Simulation summary

Formula; Space group; Case; Theory; Remark; Result; measured
SrMnO3; C2221; -; LAK; not the ground state; largest single-site spin moment (m_max) 2.842 Bohr magnetons; ordered moment 2.27 μB (4-layer polytype, for Mn, neutron powder diffraction)
BaCoF4; Cmc21; +0.5% biaxial strain in the (001) plane; DFT-r2SCAN; -; "lattice parameter a 4.207 angstrom; cell length b 14.51 angstrom; c-axis lattice parameter 5.853 angstrom; ρ_calc 5.061 g/cm^3; mean distance to the closest neighbouring atom 2.117 angstrom; min. Ba–1NN distance 2.629 angstrom"; "BaCoF4 (Cmc21): a = 4.21 Å (on the paper's own axes); unstrained BaCoF4 (Cmc21): density 4.98 g/cm³ (single crystal)"